Calculated properties

At the revPBE level, CsNbB2O6 [#31] shows an average volume per atom of 16.2 Å^3/atom. Measurements on CsNbB2O6 (Pmn21) find a volume of 14.58 Å³/atom (diffraction).

At the revPBE+D3 level, the gallium tin sulfide Ga4SnS7 [#7] (remark: D3 may have made this false) shows an average volume per atom of 22.5 Å^3/atom. When it is measured, the volume is 22.91 Å³/atom (293 K, diffraction).

At the r2SCAN level, LuFeO3 orthoferrite shows an average volume per atom of 10.9 Å^3/atom. In the lab, it shows a volume of 10.94 Å³/atom (diffraction).

At the B3LYP level, CsCl-type TiRu shows an average volume per atom of 14.7 Å^3/atom. As measured, it has a volume of 14.47 Å³/atom (diffraction).

At the B3LYP level, CaMg2 [P63/mmc] shows an average volume per atom of 28.6 Å^3/atom. Experiment gives CaMg2 (P63/mmc) a volume of 28.62 Å³/atom (diffraction).

According to BLYP, LiGaS2 [Pna21] has an average volume per atom of 21.5 Å^3/atom. Experiment gives it a volume of 19.90 Å³/atom (diffraction).

According to r2SCANh, intermetallic LaIr3 [#166] has an average volume per atom of 18.4 Å^3/atom.

At the PBE+D3 level, full-Heusler Ni2TiSn shows an average volume per atom of 13.8 Å^3/atom. Experimentally, it has a volume of 14.11 Å³/atom (diffraction).

At the r2SCAN level, cubic spinel cadmium indate shows an average volume per atom of 13.9 Å^3/atom. In experiments on it, the volume is 13.75 Å³/atom (diffraction).

At the vdW-DF2 level, SrHfO3 [Pnma] shows an average volume per atom of 14.5 Å^3/atom.

According to r2SCAN+D4, Ba2GdNbO6 [I4/m] has an average volume per atom of 15.3 Å^3/atom. In experiments on Ba2GdNbO6 (I4/m), the volume is 15.33 Å³/atom (diffraction).

According to MACE-MPA-0 (a learned potential that was trained on PBE), at its own relaxed structure and not DFT's, intermetallic ScNi2 [#227] has an average volume per atom of 13.7 Å^3/atom. When it is measured, the volume is 13.84 Å³/atom (diffraction).

According to PET-OMat (a learned potential that was trained on PBE), at its own relaxed structure and not DFT's, NdB4 [P4/mbm] has an average volume per atom of 10.8 Å^3/atom. Experiment gives NdB4 (P4/mbm) a volume of 10.56 Å³/atom (diffraction).

According to r2SCANh, potassium cyanide [#59] has an average volume per atom of 22.5 Å^3/atom.

At the r2SCAN level, In6S7 [P21/m] shows an average volume per atom of 23.4 Å^3/atom. As measured, it has a volume of 22.86 Å³/atom (diffraction).

At the revPBE level, monoclinic WO3 [P21/c] shows an average volume per atom of 14.6 Å^3/atom. As measured, it has a volume of 13.22 Å³/atom (diffraction).

At the LAK level, strontium germanate [#221] shows an average volume per atom of 11.3 Å^3/atom. In experiments on SrGeO3 (C2/c), the volume is 15.91 Å³/atom (293 K, diffraction).

At the SCAN level, KBOC [#160] shows an average volume per atom of 12.8 Å^3/atom. Experimentally, K3B6O10Cl (R3m) has a volume of 12.99 Å³/atom (296 K, diffraction).

According to r2SCAN+D3, alpha-sodium molybdate has an average volume per atom of 13.1 Å^3/atom. Measurements on it find a volume of 13.50 Å³/atom (298 K, diffraction).

At the HSEsol level, the cesium thulium cadmium telluride CsTmCdTe3 [#63] shows an average volume per atom of 36.1 Å^3/atom. Measurements on it find a volume of 36.54 Å³/atom (293 K, diffraction).

At the BEEF-vdW level, zinc blende mercury selenide [#216] shows an average volume per atom of 31.9 Å^3/atom. In experiments on it, the volume is 27.98 Å³/atom (diffraction).

At the vdW-DF2 level, modified-fluorite ruthenium dioxide shows an average volume per atom of 10.3 Å^3/atom. In the lab, RuO2 (P42/mnm) shows a volume of 10.45 Å³/atom (diffraction).

According to B3LYP, chalcopyrite copper aluminum diselenide [#122] has an average volume per atom of 22.9 Å^3/atom. When it is measured, the volume is 21.54 Å³/atom (diffraction).

According to PBE+D3, lead germanate [#143] has an average volume per atom of 17.5 Å^3/atom. When it is measured, the volume is 16.95 Å³/atom (298 K, diffraction).